Calculated properties

We ran r²SCAN+rVV10 on tetragonal F₂GeK₂O₂ in No. 139 and found that its volume per atom is 13.2 Å3/atom.

We ran DFT-r2SCAN on B2 AlGd and found that its bulk modulus B_0 is 62 GPa.

We ran DFT-r2SCAN on monoclinic Be₆Fe₆Hf in No. 12 and found that its magnetic moment per atom is 0.88 Bohr magnetons per atom.

When Th (Fm-3m) is measured, the volume is 32.86 Å³/atom (diffraction). When Th in Fm-3m (no spin) is calculated with DFT-r2SCAN, the volume per atom is 32.0 Å3/atom.

When tetragonal H₇Mg₂Mn in No. 77 is calculated with DFT-r2SCAN, the formation energy from the elements is -0.22 eV per atom.

We ran DFT-r2SCAN on Mn3Ni4Sn in I4/mmm and found that its largest atom-resolved magnetic moment is 3.89 μB, its magnetization is 1.61 T, its abs(P(E_F)) is 30 % and its energetic preference for ferromagnetism over the lowest-lying alternative ordering is 25 meV per magnetic atom.

When tetragonal CrF₆Li₂ in No. 136 is calculated with r²SCAN+rVV10 (remark: the magnetic order is undecided), the largest atom-resolved magnetic moment is 1.62 μB, the magnetization is 0.26 T and the energetic preference for ferromagnetism over the lowest-lying alternative ordering is 0.0 meV per magnetic atom.

We ran r²SCAN+U on cubic CaFeNbO₆Sr in No. 216 and found that its calculated smallest direct gap is 2.63 eV.

We ran DFT-r2SCAN on cubic H₆K₂Ru in No. 225 and found that its q_Bader(H) is -0.42 e.

We ran DFT-r2SCAN on Mo2H in P-3m1 and found that its formation energy from the elements is 0.22 eV per atom.

We ran r²SCANh on tetragonal Li₃S₄Sb in No. 121 and found that its magnetic moment per atom is 0.00 Bohr magnetons per atom.

We ran r²SCAN+rVV10 on AgAuBr2 in P-42m and found that its density is 7.15 g/cc, its formation energy ΔE_cp relative to the most competing phases is 42 meV atom⁻¹ and its cohesive energy per atom is 2.74 eV per atom.

When monoclinic NaClO₄·H₂O in No. 15 is calculated with DFT-r2SCAN, the ε_∞ (r2SCAN) is 2.10.

When orthorhombic Ca₃InSb₃ in No. 62 is calculated with r²SCAN+rVV10, the density is 4.67 g/cc and the cohesive energy per atom is 3.53 eV per atom.

When monoclinic Cl₂Co₂O₃Te in No. 11 is calculated with r²SCAN+U+rVV10, the formation energy from the elements is -1.18 eV per atom.

We ran r²SCAN+U on monoclinic Mn₄O₅ in No. 11 and found that its density is 4.85 g/cc, its formation energy ΔE_cp relative to the most competing phases is 38 meV atom⁻¹ and its DOS at E_F is 0.03 per eV per atom.

We ran r²SCAN+rVV10 on orthorhombic CIN₂Y in No. 59 and found that its formation energy from the elements is -1.08 eV per atom.

We ran DFT-HSE06 on tetragonal BaO₆PdSi₂ in No. 139 and found that its calculated band gap is 3.37 eV.

When ThInSn in I41/amd is calculated with DFT-PBE, the formation energy from the elements is -0.45 eV per atom.

When rhombohedral Au₆Mg₅Sn₉ in No. 160 is calculated with DFT-r2SCAN, the volume per atom is 24.1 Å3/atom.

We ran DFT-PBE on HfFeSi in Pnma and found that its magnetic moment per atom is 0.00 Bohr magnetons per atom.

We ran DFT-PBE on Sc3CdN in Pm-3m and found that its formation energy from the elements is -0.99 eV per atom.

When orthorhombic BaPt₄Rb in No. 65 is calculated with DFT-r2SCAN, the formation energy from the elements is -0.52 eV per atom.

When orthorhombic CrLiO₄P in No. 62 is calculated with r²SCAN+U, the volume per atom is 10.6 Å3/atom.